Relaxed structures from a DFT study of interstitial Au in Bi2Te3 (R-3m)

They can include metastable forms and reference structures, such as a clean host or a free molecule. Learned potentials proposed many of the starting structures, and made any amorphous part.

A periodic cell (AuBi20Te30, charge +3), relaxed in HSE06:
51
Lattice="-10.9873 3.8061 0 -2.1975 6.3435 -10.4599 -2.1975 -8.8809 -10.4599" pbc="T T T"
Bi -13.189 -0.088 -18.832
Bi -8.848 -0.057 -18.846
Te -6.718 -1.414 -17.052
Te -11.017 -1.333 -17.079
Te -13.237 2.418 -17.12
Te -8.836 2.481 -17.125
Au -5.641 0.959 -16.485
Te -4.406 -2.554 -14.236
Te -13.186 -2.518 -14.248
Te -8.84 -2.549 -14.226
Te -10.966 1.249 -14.191
Te -13.142 4.996 -14.229
Te -8.813 5.066 -14.232
Te -6.702 1.179 -13.978
Bi -6.636 3.803 -12.552
Bi -13.103 7.453 -12.576
Bi -11.03 -3.867 -12.529
Bi -6.668 -3.819 -12.494
Bi -4.356 -0.164 -12.462
Bi -13.186 -0.02 -12.523
Bi -10.989 3.76 -12.473
Bi -8.996 -0.164 -12.401
Te -4.425 -5.159 -10.502
Te -11.009 6.324 -10.473
Te -6.575 6.339 -10.461
Te -8.82 -5.124 -10.441
Te -11.093 -1.379 -10.402
Te -6.565 -1.347 -10.38
Te -2.199 -1.347 -10.431
Te -8.762 2.527 -10.435
Te -4.384 2.508 -10.436
Te -2.218 6.257 -10.44
Bi -2.231 -6.66 -8.465
Bi -4.396 4.832 -8.546
Bi -8.828 -2.622 -8.382
Bi -6.605 1.244 -8.366
Bi -2.151 1.227 -8.412
Bi -10.774 1.36 -8.448
Bi -8.717 5.103 -8.365
Bi -4.494 -2.381 -8.306
Te -8.772 -0.077 -6.671
Te -6.613 3.738 -6.668
Te -2.239 3.687 -6.687
Te -10.922 3.778 -6.7
Te -4.451 0.017 -6.627
Te -2.098 -3.19 -6.303
Te -2.204 -1.58 -4.033
Te -8.766 2.514 -3.809
Te -4.389 2.583 -3.769
Bi -6.59 1.255 -2.058
Bi -2.223 1.503 -1.95

A periodic cell (AuBi20Te30, charge +1), relaxed in HSE06:
51
Lattice="-10.9873 3.8061 0 -2.1975 6.3435 -10.4599 -2.1975 -8.8809 -10.4599" pbc="T T T"
Te -4.4 -2.527 -20.904
Bi -8.788 -0.094 -18.87
Bi -13.184 0.026 -18.815
Te -11.017 -1.317 -17.121
Te -6.621 -1.334 -17.119
Te -8.847 2.392 -17.147
Te -13.208 2.505 -17.085
Te -8.868 4.688 -14.365
Te -13.147 -2.491 -14.222
Te -8.777 -2.48 -14.207
Te -4.358 -2.486 -14.202
Te -11.003 1.295 -14.18
Te -6.57 1.255 -14.208
Te -13.2 5.109 -14.188
Bi -11.009 -3.762 -12.493
Bi -13.202 -0.008 -12.481
Bi -8.816 0.011 -12.466
Bi -4.414 0.01 -12.47
Bi -6.632 3.749 -12.514
Bi -13.258 7.642 -12.494
Bi -6.599 -3.676 -12.438
Bi -11.104 3.765 -12.416
Te -8.758 -5.059 -10.475
Te -6.594 6.296 -10.472
Te -4.404 -5.081 -10.41
Te -10.99 -1.282 -10.418
Te -6.614 -1.27 -10.404
Te -2.228 -1.307 -10.4
Te -8.813 2.526 -10.427
Te -4.43 2.519 -10.42
Te -11.058 6.333 -10.388
Bi -2.212 -6.375 -8.371
Bi -4.446 -2.655 -8.364
Bi -11.017 1.235 -8.366
Bi -2.186 1.241 -8.416
Bi -6.625 1.289 -8.379
Bi -8.793 5.039 -8.357
Bi -4.397 5.067 -8.41
Bi -8.812 -2.521 -8.322
Te -4.398 -0.014 -6.695
Te -11.017 3.744 -6.661
Te -6.608 3.774 -6.653
Te -2.162 3.799 -6.727
Te -2.238 -3.875 -6.641
Te -8.826 -0.052 -6.622
Au -5.489 0.665 -4.115
Te -4.036 2.831 -3.925
Te -2.205 -1.233 -3.771
Te -8.809 2.573 -3.682
Bi -2.169 1.281 -2.057
Bi -6.778 1.348 -1.727

A periodic cell (AuBi20Te30, net moment 1 μB), relaxed in HSE06:
51
Lattice="-10.9873 3.8061 0 -2.1975 6.3435 -10.4599 -2.1975 -8.8809 -10.4599" pbc="T T T"
Bi -13.159 -0.026 -18.883
Bi -8.761 0.086 -18.86
Te -13.198 2.504 -17.178
Te -10.992 -1.276 -17.144
Te -6.528 -0.592 -16.893
Au -7.721 -2.893 -16.607
Te -4.382 -2.476 -14.263
Te -10.955 1.344 -14.273
Te -13.132 5.116 -14.296
Te -13.167 -2.49 -14.228
Te -6.534 1.472 -14.186
Te -8.843 -2.505 -14.115
Bi -13.186 0.056 -12.551
Bi -10.967 3.847 -12.551
Bi -13.175 7.606 -12.558
Bi -6.547 -3.797 -12.54
Bi -8.753 0.131 -12.529
Bi -4.36 0.096 -12.519
Bi -11.089 -3.836 -12.426
Bi -6.563 3.91 -12.436
Te -4.376 -5.058 -10.488
Te -8.774 -5.048 -10.466
Te -6.574 -1.29 -10.521
Te -10.976 -1.219 -10.509
Te -4.381 2.495 -10.485
Te -13.168 2.554 -10.495
Te -8.763 2.581 -10.482
Te -10.974 6.342 -10.466
Te -2.212 6.312 -10.481
Te -6.585 6.428 -10.407
Bi -2.119 -6.316 -8.484
Bi -6.556 1.131 -8.542
Bi -4.338 5.003 -8.489
Bi -8.803 -2.533 -8.44
Bi -4.352 -2.539 -8.449
Bi -2.169 1.248 -8.416
Bi -10.953 1.296 -8.433
Bi -8.777 5.094 -8.399
Te -2.155 -3.817 -6.748
Te -6.625 -3.75 -6.724
Te -8.791 -0.019 -6.727
Te -4.407 -0.046 -6.725
Te -10.991 3.775 -6.693
Te -2.198 3.753 -6.726
Te -6.719 3.643 -6.642
Te -6.543 -1.197 -3.765
Te -2.164 -1.22 -3.777
Te -4.38 2.538 -3.82
Te -8.783 2.575 -3.751
Bi -2.212 1.304 -2.09
Bi -6.575 1.299 -2.047

A periodic cell (AuBi20Te30, charge -1), relaxed in HSE06:
51
Lattice="-10.9873 3.8061 0 -2.1975 6.3435 -10.4599 -2.1975 -8.8809 -10.4599" pbc="T T T"
Bi -13.182 -0.077 -18.891
Bi -8.796 -0.021 -18.825
Te -6.605 -1.337 -17.151
Te -13.23 2.382 -17.188
Te -11.015 -1.314 -17.107
Te -8.83 2.506 -17.101
Te -13.23 4.577 -14.469
Te -13.161 -2.492 -14.185
Te -4.421 -2.547 -14.185
Te -8.742 -2.443 -14.191
Te -10.976 1.289 -14.194
Te -6.593 1.346 -14.208
Te -8.86 5.154 -14.21
Bi -6.615 -3.789 -12.473
Bi -13.199 0.009 -12.475
Bi -8.776 0.049 -12.468
Bi -4.417 -0.014 -12.495
Bi -11.052 3.802 -12.511
Bi -6.645 3.87 -12.509
Bi -10.959 -3.738 -12.441
Au -13.17 7.395 -11.548
Te -4.491 2.525 -10.462
Te -8.845 2.566 -10.452
Te -8.8 -5.073 -10.407
Te -4.409 -5.073 -10.409
Te -6.644 -1.284 -10.414
Te -2.251 -1.267 -10.443
Te -11.001 -1.227 -10.405
Te -10.926 6.265 -10.409
Te -6.602 6.358 -10.412
Bi -2.199 -6.491 -8.469
Bi -4.411 -2.567 -8.376
Bi -11.055 1.234 -8.385
Bi -6.6 1.281 -8.444
Bi -2.24 1.262 -8.415
Bi -4.412 5.036 -8.41
Bi -8.815 5.054 -8.352
Bi -8.809 -2.53 -8.349
Te -2.255 -3.856 -6.678
Te -8.888 -0.011 -6.658
Te -4.487 -0.007 -6.744
Te -11.069 3.798 -6.68
Te -6.535 3.79 -6.71
Te -2.231 3.756 -6.688
Te -2.564 -0.97 -3.924
Te -8.415 2.851 -3.852
Bi -10.977 1.253 -3.771
Te -4.374 2.591 -3.69
Bi -6.599 1.317 -1.991
Bi -2.201 1.29 -1.984
Te -10.948 3.794 -0.025

A periodic cell (AuBi20Te30, charge +3), relaxed in DD-RSH-CAM:
51
Lattice="-10.9873 3.8061 0 -2.1975 6.3435 -10.4599 -2.1975 -8.8809 -10.4599" pbc="T T T"
Bi -13.19 -0.089 -18.82
Bi -8.849 -0.059 -18.838
Te -13.243 2.42 -17.096
Te -8.839 2.478 -17.102
Te -6.723 -1.438 -17.04
Te -11.018 -1.335 -17.049
Au -5.646 0.954 -16.475
Te -4.403 -2.553 -14.264
Te -13.188 -2.523 -14.275
Te -8.837 -2.545 -14.254
Te -13.137 4.998 -14.251
Te -8.81 5.072 -14.259
Te -10.962 1.255 -14.218
Te -6.717 1.18 -13.968
Bi -6.631 3.812 -12.553
Bi -13.108 7.459 -12.585
Bi -11.027 -3.866 -12.539
Bi -6.666 -3.819 -12.505
Bi -4.358 -0.162 -12.47
Bi -13.183 -0.022 -12.535
Bi -10.983 3.758 -12.481
Bi -9.001 -0.166 -12.402
Te -4.425 -5.154 -10.504
Te -11.006 6.326 -10.472
Te -6.576 6.342 -10.46
Te -8.822 -5.124 -10.441
Te -11.096 -1.382 -10.401
Te -6.571 -1.347 -10.381
Te -2.197 -1.348 -10.433
Te -8.756 2.531 -10.438
Te -4.383 2.5 -10.439
Te -2.216 6.251 -10.44
Bi -2.233 -6.658 -8.464
Bi -4.403 4.834 -8.538
Bi -8.83 -2.619 -8.375
Bi -6.608 1.246 -8.358
Bi -2.154 1.226 -8.401
Bi -10.776 1.356 -8.446
Bi -8.716 5.105 -8.356
Bi -4.486 -2.386 -8.298
Te -2.245 3.687 -6.659
Te -10.917 3.776 -6.679
Te -8.775 -0.082 -6.644
Te -4.455 0.016 -6.601
Te -6.616 3.734 -6.638
Te -2.078 -3.194 -6.304
Te -2.198 -1.538 -4.043
Te -8.765 2.52 -3.836
Te -4.383 2.581 -3.795
Bi -6.589 1.256 -2.068
Bi -2.223 1.487 -1.96

A periodic cell (AuBi20Te30, charge +1), relaxed in DD-RSH-CAM with forces of up to 0.10 eV/Å left:
51
Lattice="-10.9873 3.8061 0 -2.1975 6.3435 -10.4599 -2.1975 -8.8809 -10.4599" pbc="T T T"
Te -4.399 -2.526 -20.904
Bi -8.79 -0.095 -18.862
Bi -13.181 0.026 -18.806
Te -11.018 -1.32 -17.092
Te -6.625 -1.337 -17.091
Te -8.847 2.386 -17.124
Te -13.211 2.503 -17.057
Te -8.883 4.688 -14.374
Te -13.142 -2.489 -14.25
Te -8.772 -2.477 -14.234
Te -4.355 -2.481 -14.231
Te -11.003 1.296 -14.206
Te -6.568 1.258 -14.236
Te -13.195 5.111 -14.216
Bi -11.005 -3.762 -12.503
Bi -13.201 -0.01 -12.491
Bi -8.814 0.011 -12.477
Bi -4.412 0.01 -12.479
Bi -6.631 3.748 -12.523
Bi -13.253 7.639 -12.502
Bi -6.595 -3.672 -12.443
Bi -11.106 3.761 -12.42
Te -8.759 -5.049 -10.47
Te -6.593 6.294 -10.471
Te -4.404 -5.086 -10.412
Te -10.991 -1.282 -10.418
Te -6.615 -1.267 -10.403
Te -2.232 -1.312 -10.4
Te -8.815 2.527 -10.427
Te -4.429 2.519 -10.42
Te -11.06 6.336 -10.387
Bi -2.214 -6.374 -8.36
Bi -4.447 -2.661 -8.363
Bi -11.018 1.235 -8.356
Bi -2.184 1.241 -8.41
Bi -6.628 1.288 -8.37
Bi -4.399 5.067 -8.399
Bi -8.812 -2.52 -8.311
Bi -8.798 5.041 -8.348
Te -4.394 -0.029 -6.697
Te -2.162 3.797 -6.701
Te -2.241 -3.878 -6.614
Te -8.83 -0.053 -6.593
Te -11.021 3.738 -6.632
Te -6.613 3.77 -6.628
Au -5.49 0.67 -4.13
Te -4.037 2.849 -3.939
Te -2.2 -1.229 -3.796
Te -8.803 2.575 -3.708
Bi -2.166 1.283 -2.065
Bi -6.772 1.353 -1.731

A periodic cell (AuBi20Te30, net moment 1 μB), relaxed in DD-RSH-CAM:
51
Lattice="-10.9873 3.8061 0 -2.1975 6.3435 -10.4599 -2.1975 -8.8809 -10.4599" pbc="T T T"
Bi -13.163 -0.023 -18.875
Bi -8.763 0.085 -18.854
Te -10.999 -1.277 -17.118
Te -13.202 2.501 -17.148
Te -6.514 -0.594 -16.881
Au -7.722 -2.897 -16.595
Te -13.163 -2.487 -14.258
Te -4.378 -2.467 -14.289
Te -10.952 1.346 -14.302
Te -13.129 5.114 -14.328
Te -6.532 1.475 -14.215
Te -8.852 -2.497 -14.107
Bi -13.183 0.054 -12.561
Bi -10.964 3.846 -12.563
Bi -13.176 7.604 -12.57
Bi -6.545 -3.8 -12.546
Bi -8.751 0.138 -12.531
Bi -4.359 0.095 -12.531
Bi -11.091 -3.836 -12.431
Bi -6.561 3.911 -12.445
Te -4.373 -5.057 -10.487
Te -8.775 -5.048 -10.466
Te -6.574 -1.292 -10.523
Te -10.974 -1.215 -10.509
Te -4.381 2.498 -10.481
Te -13.166 2.555 -10.494
Te -8.762 2.587 -10.479
Te -10.975 6.343 -10.467
Te -2.214 6.306 -10.483
Te -6.586 6.429 -10.407
Bi -2.113 -6.315 -8.482
Bi -6.56 1.124 -8.535
Bi -4.338 5.004 -8.489
Bi -8.805 -2.533 -8.43
Bi -4.356 -2.537 -8.438
Bi -2.171 1.247 -8.404
Bi -10.953 1.296 -8.423
Bi -8.78 5.095 -8.39
Te -6.627 -3.755 -6.697
Te -2.157 -3.818 -6.724
Te -8.793 -0.023 -6.697
Te -4.41 -0.047 -6.694
Te -10.993 3.771 -6.663
Te -2.205 3.754 -6.701
Te -6.716 3.624 -6.632
Te -6.538 -1.193 -3.794
Te -2.163 -1.216 -3.805
Te -4.376 2.542 -3.849
Te -8.783 2.578 -3.775
Bi -6.574 1.3 -2.057
Bi -2.209 1.304 -2.099

A periodic cell (AuBi20Te30, charge -1), relaxed in DD-RSH-CAM with forces of up to 0.11 eV/Å left:
51
Lattice="-10.9873 3.8061 0 -2.1975 6.3435 -10.4599 -2.1975 -8.8809 -10.4599" pbc="T T T"
Bi -13.182 -0.078 -18.881
Bi -8.799 -0.02 -18.815
Te -13.23 2.38 -17.163
Te -11.017 -1.318 -17.078
Te -6.607 -1.336 -17.122
Te -8.832 2.502 -17.073
Te -13.228 4.577 -14.488
Te -13.158 -2.49 -14.213
Te -4.42 -2.546 -14.212
Te -8.741 -2.44 -14.219
Te -10.974 1.294 -14.223
Te -6.589 1.349 -14.236
Te -8.856 5.16 -14.239
Bi -6.614 -3.79 -12.483
Bi -13.197 0.008 -12.486
Bi -8.775 0.049 -12.478
Bi -4.42 -0.017 -12.501
Bi -11.047 3.802 -12.518
Bi -6.646 3.868 -12.516
Bi -10.956 -3.731 -12.446
Au -13.17 7.396 -11.563
Te -4.497 2.523 -10.461
Te -8.846 2.565 -10.454
Te -8.8 -5.073 -10.408
Te -4.409 -5.073 -10.409
Te -6.644 -1.287 -10.415
Te -2.251 -1.267 -10.444
Te -11.001 -1.227 -10.405
Te -10.92 6.262 -10.406
Te -6.6 6.357 -10.411
Bi -2.201 -6.485 -8.457
Bi -4.414 -2.568 -8.367
Bi -11.057 1.234 -8.377
Bi -6.609 1.28 -8.434
Bi -2.246 1.262 -8.405
Bi -4.412 5.038 -8.398
Bi -8.808 -2.53 -8.34
Bi -8.809 5.053 -8.341
Te -2.259 -3.863 -6.652
Te -4.497 -0.012 -6.722
Te -11.07 3.798 -6.661
Te -6.532 3.784 -6.68
Te -2.233 3.754 -6.658
Te -8.895 -0.016 -6.631
Te -2.564 -0.965 -3.944
Te -8.414 2.856 -3.867
Bi -10.973 1.254 -3.804
Te -4.368 2.594 -3.717
Bi -6.594 1.315 -1.998
Bi -2.198 1.295 -1.989
Te -10.948 3.797 -0.023
